First-principles data

## HfPtS2Te2, free-standing 2D crystal, uniaxially strained by -0.75% along a shortest lattice vector
PBEsol results
calculated electronic band gap: 0.00 eV

## Ca3Ag3P2As in P-6
PBE results
remark: doubtful
shear modulus (VRH average): 39.24 GPa
E_Hill: 98.11 GPa
stiffness matrix element C11: 115.4 GPa
stiffness matrix element C12: 38.66 GPa
stiffness matrix element C13: 40.47 GPa
stiffness matrix element C33: 118.9 GPa

## Mo6PbSn in Pm-3, cell parameters taken from Nb6PbSn
SCAN results
electronic density of states near the Fermi level (within about 0.2 eV): 0.668 states/eV per atom

## Zr3GeO8 in Immm, +2% uniaxial strain along [010], other dimensions held
PBE results
average nearest-neighbor distance: 2.014 angstrom
shortest bond length from Zr to its first coordination sphere: 2.064 angstrom
longest Zr bond length in the first coordination shell: 2.167 angstrom

## IrRhNiAl3 in P3m1
r2SCAN results
calculated electronic band gap: 0.00 eV

## Ti2SiGeO8 in Imm2, -3% biaxial strain in the (001) plane, other dimensions held
r2SCAN results
average nearest-neighbor distance: 1.802 angstrom
shortest bond length from Ge to its first coordination sphere: 1.835 angstrom
longest Ge bond length in the first coordination shell: 1.884 angstrom

## GeGaSbSe4, sheet
HSE06@PBE results
ionization potential (IP): 5.28 eV

## Sc2GaAlO6 in R3
MACE-MPA-0+D3(BJ) (machine-learned potential) results
compression modulus: 183 GPa

## Mg2SnBr6, free-standing 2D crystal, +1.6% in-plane biaxial strain
PBE results
calculated minimum direct band gap: 3.193 eV

## 4H-ZnS in P63mc, +1.6% biaxial strain in the (0001) plane
PBEsol results
V/N: 19.7 Å³ per atom
measured: unstrained ZnS (4-layer polytype, P63mc): volume 19.81 Å³/atom (diffraction)

## WMo3S6Se2 in Pm, -0.5% strain applied along the [010] axis
PBE+D3(BJ) results
remark: doubtful
conduction-band effective mass: 0.65 m_0

## HfTiO4 in P-4m2
HSE06 results
calculated minimum direct band gap: 3.889 eV

## Zr3Ge3N8 in R3, -1% biaxial strain in the (0001) plane
r2SCAN results
length of lattice vector a: 9.408 angstrom
lattice constant c: 6.903 angstrom
crystal density: 5.683 g/cm3
average nearest-neighbor distance: 1.891 angstrom
shortest bond length from Zr to its first coordination sphere: 2.009 angstrom
longest Zr bond length in the first coordination shell: 2.211 angstrom

## HfSeTe, sheet
PET-OMAD-S (machine-learned potential) results
mean 2D Young's modulus: 49.94 N/m

## GeSi3C4 in P3m1, (0001)-plane biaxial strain: -1.5%
GFN1-xTB (tight binding) results
calculated electronic band gap: 2.54 eV

## Ge3Si7 in I-4m2
GFN1-xTB (tight binding) results
stiffness matrix element C44: 51.85 GPa
Poisson's ratio ν_H in the Hill approximation: 0.278
empirically estimated Vickers hardness: 6.445 GPa
polycrystalline P-wave velocity: 6.742 km s⁻¹
transverse acoustic velocity v_T in polycrystalline form: 3.741 km s⁻¹
Θ_D (elastic): 439.0 K

## Ag2Cu3InSn2 in Pm, +3% shear strain between [001] and [010]
PBE results
electronic density of states near the Fermi level (within about 0.2 eV): 0.350 states/eV per atom
energy relative to the unstrained structure: 1.355 meV/atom
τ_shear: 0.757 GPa

## β-tridymite SiO2 in P63/mmc
WC results
calculated minimum direct band gap: 5.903 eV
measured: SiO2 (P42/mnm): optical gap 8.75 eV (single crystal, 290 K, optical absorption threshold)

## WCl6 in Im-3m, (001)-plane biaxial strain: +1%
rev-vdW-DF2 results
V/N: 35.3 Å³ per atom
measured: unstrained WCl6 (R-3): volume 25.50 Å³/atom (diffraction)

## SnMgO2, free-standing 2D crystal, +2% in-plane biaxial strain
LDA results
remark: doubtful: it relaxed to a cell whose proportions differ from the given one's by over 8%
ionization potential (IP): 5.03 eV

## Na6VWO8 in P2
HSE06 results
highest spin moment of any atom: 0.738 μ_B

## Ga2Pt in P4/mmm
PBEsol results
crystal density: 10.47 g/cm3
average nearest-neighbor distance: 2.587 angstrom
length of lattice vector a: 4.098 angstrom
lattice constant c: 3.159 angstrom
average nearest-neighbor distance at the 8-coordinate Pt site: 2.587 angstrom

## cubic BaTiO3 in Pm-3m, -2.4% biaxial strain in the (001) plane
rigid-ion Morse (force field) results
wavenumber of the lowest-lying optical phonon at the Brillouin zone centre (negative if imaginary): 195.5 cm-1

## Cd4Se3Te in P3m1
PBE results
length of lattice vector a: 4.461 angstrom
lattice constant c: 14.57 angstrom
crystal density: 5.384 g/cm3
average nearest-neighbor distance: 2.707 angstrom
shortest bond length from Se to its first coordination sphere: 2.682 angstrom
longest Se bond length in the first coordination shell: 2.711 angstrom